InGa2N2Sb in Cm / DFT (PBEsol) / crystal density 6.583 g/cm3 / mean NN distance 2.114 Å / a-axis lattice constant 11.81 Å / unit-cell parameter b 3.385 Å / lattice parameter c 5.567 Å / conventional unit cell angle β 113.7 °
Pt3Ba2 in R-3m / HSE06 hybrid DFT / computed band gap Eg 0.00 eV
VAu5 in P2/m, +0.75% biaxial strain in the (001) plane / HSE06 hybrid DFT / mean atomic volume 17.5 Å³/atom
InAlY2O6 in Cm / r2SCAN meta-GGA / crystal density 5.405 g/cm3 / mean NN distance 2.002 Å / a-axis lattice constant 6.090 Å / unit-cell parameter b 10.56 Å / lattice parameter c 11.92 Å / conventional unit cell angle β 90.95 °
LiBS2 (lithium metathioborate) in I-42d / SevenNet-0+D3(BJ) (machine-learned potential) / incompressibility 64 GPa
Sc4SbTe4 in C2/m, -3% uniaxial strain along [001] / r2SCAN meta-GGA (remark: without LO-TO splitting) / highest Γ-point phonon frequency 231 cm-1
Ba2BN2I in R-3m / PET-OMAD-S (machine-learned potential) / elastic stiffness coefficient c11 60.87 GPa / elastic stiffness coefficient c12 32.34 GPa / elastic stiffness coefficient c13 24.37 GPa / elastic stiffness coefficient c33 54.42 GPa / elastic stiffness coefficient c44 -4.01 GPa
MgCd3 in Pm-3m / PET-OMAD-S (machine-learned potential) / mean atomic volume 20.6 Å³/atom [measured: MgCd3 (P63/mmc): volume = 21.22 Å³/atom (diffraction)]